GGA-PBE predicts that hexagonal delafossite CuYO2 (pressure: 3 GPa) has an a of 3.515 Å, a unit cell dimension c of 11.40 Å, a calculated density of 5.022 g/cm³, a nearest-neighbor distance averaged over all atoms of 1.935 Å, a min. O–1NN distance of 1.822 Å and a longest O bond length in the first coordination shell of 1.822 Å. Measurements on CuYO2 (P63/mmc) at ambient pressure find a = 3.522, c = 11.42 Å (powder).

GGA-PBEsol gives niccolite (NiAs) (with the lattice vectors of MnAs) a total magnetic moment per atom of 0.0 Bohr magnetons per atom.

SevenNet-0 (machine-learned potential) gives MnCoNa2O4 (P-3m1, no. 164) a frequency of the lowest Γ-point optical mode (negative values denote imaginary frequencies) of -333.9 cm^-1.

GGA-PBEsol predicts that ThB12 (Fm-3m, no. 225) (pressure: 10 GPa) (remark: without LO-TO splitting) has a top zone-centre optical mode of 1019 cm^-1.

GGA-PBEsol predicts that ZnSiN2 (R-3m, no. 166) has a calculated density of 5.890 g/cm³, a nearest-neighbor distance averaged over all atoms of 1.988 Å, an a of 2.824 Å, a unit cell dimension c of 14.88 Å and an average distance from the Si site to its 6 nearest neighbors of 1.920 Å.

GGA-PBEsol predicts that Sc2PCl3 (P4/mmm) (-1.5% uniaxial strain along [110]) has an average strain perpendicular to the loading direction of 0.343 %.

GGA-PBEsol gives AgIn (P4/mmm) (+1% biaxial strain in the (100) plane, other dimensions held) (remark: without LO-TO splitting) a top zone-centre optical mode of 120 cm^-1.

GGA-PBE gives FeCo2 (P-3m1) (remark: doubtful: it includes the strain energy of another functional's geometry) a formation enthalpy of 0.1 eV per atom.